Cr23C6 (Fm-3m, #225) / DFT (PBE) / lattice constant a 10.544 Å; vs lab value: a = 10.659 Å (complex fcc)
Cu3CdTi4O12 (Im-3, #204) / revPBE+D3 / spin magnetic moment μS on the copper atom 0.55 μB
SbSBr (Pnma, #62) / r²SCAN0 / mean atomic volume 28.1 Å^3/atom; vs lab value: volume = 26.75 Å³/atom (diffraction)
La3Ni (Pnma) / BLYP / ΔHf -0.26 eV/atom; vs lab value: formation enthalpy = -52.1 kJ/mol
cubic perovskite BaZrO3 / DFT (PBE) / incompressibility 150 GPa
KFeO2 (Pbca, #61) / DFT (PBE) / calculated energy band gap 1.70 eV
rock-salt SnTe (Fm-3m) / AM05 (remark: without LO-TO splitting) / ω_max(Γ) 22 cm⁻¹; vs lab value: zone-centre TO phonon = 3.2 meV (rock salt, 4 K)
CoB (Pnma, #62) / RPBE / spin magnetic moment μS on the cobalt atom 0.00 μB
Co2Al5 (P6_3/mmc, #194) / BLYP / lattice constant a 7.764 Å / cell parameter along the c axis 7.657 Å; vs lab value: a = 7.656, c = 7.593 Å
β-FeSe (P4/nmm, #129) / r²SCAN+D4 / mean atomic volume 21.4 Å^3/atom; vs lab value: volume = 19.66 Å³/atom (295 K, diffraction)
Ba4Ru3O10 (Cmce, #64) / r²SCAN+D4 (remark: in its own antiferromagnetic order) / magnetization M 0.00 μ_B/atom
cotunnite-type PbBr2 (Pnma, #62) / PBE+D3 / lattice constant a 7.998 Å / b 4.739 Å / cell parameter along the c axis 9.631 Å; vs lab value: a = 8.059, b = 4.732, c = 9.54 Å (diffraction, on the paper's own axes)
BaFe2Se3 (Pnma) / HSEsol / calculated energy band gap 1.98 eV; vs lab value: band gap = 0.25 eV (single crystal, 300 K, optical conductivity onset from reflectivity)
berthierite (FeSb2S4) (Pnma, #62) / vdW-DF-cx / magnetization M 0.00 μ_B/atom
elpasolite Cs2NaBiCl6 / B3LYP / ΔHf -1.76 eV/atom
tetragonal CsAuBr3 perovskite / r²SCAN0 / lattice constant a 7.859 Å / cell parameter along the c axis 11.498 Å; vs lab value: a = 7.759, c = 11.308 Å (tetragonal distorted perovskite, powder X-ray diffraction)